First-principles data

| compound | symmetry | case | functional | remark | cell volume per atom [Å3/atom] | measured |
|---|---|---|---|---|---|---|
| tetragonal W2Ir4CuNi | P4/nmm | biaxially strained by -1.5% in the (001) plane | PET-OMAD-S (machine-learned potential) | - | 13.5 | - |
| monoclinic CrRu2Rh6 | C2/m | - | SevenNet-0 (machine-learned potential) | - | 14.0 | - |
| trigonal NbMo2S3Se3 | P3m1 | - | r2SCAN+D3(BJ) | - | 19.5 | - |
| hexagonal Sc3Ir2Hg3 | P-62m | - | DFT-HSE06 | - | 19.4 | - |
| orthorhombic In2Te | Fmm2 | - | CHGNet 0.3.0 (machine-learned potential) | doubtful: it relaxed to a cell whose proportions differ from the given one's by over 8% | 33.6 | - |
| cubic Cr4AgZnTe8 | F-43m | - | DFT-HSE06 | - | 26.9 | - |
| PrTiGe | P4/nmm | +1.6% biaxial strain in the (100) plane | SevenNet-l3i5 (machine-learned potential) | - | 23.3 | unstrained PrTiGe (P4/nmm): volume = 22.24 Å³/atom (diffraction) |
| tetragonal YCd2Al2 | I4/mmm | - | DFT-PBEsol | - | 21.1 | - |
| TiWPt2Si4 | P2/m | - | DFT-r2SCAN | - | 14.8 | - |
| rhombohedral Na5H4F | R-3m | biaxially strained by +0.5% in the (0001) plane | PET-MAD-S 1.6 (machine-learned potential) | - | 13.3 | - |
| triclinic C18H14O2Se2 | P-1 | - | r2SCAN+D3(BJ) | - | 10.6 | - |
| cubic NbMo | Pm-3m | -2% uniaxial strain parallel to [110] | DFT-PBEsol | - | 16.2 | - |
| orthorhombic MoPdSi | Pnma | - | HSE03 | - | 14.1 | - |
| Mg2Co2Ga3 | C2/m | - | DFT-r2SCAN | - | 15.2 | - |
| trigonal BaLuP2O8 | P-3m1 | biaxially strained by -2% in the (0001) plane | BEEF-vdW | - | 16.0 | - |
| hexagonal gadolinium scandium oxide | P63/mmc | - | DFT-PBEsol | - | 13.7 | GdScO3 (Pnma): volume = 12.47 Å³/atom (diffraction) |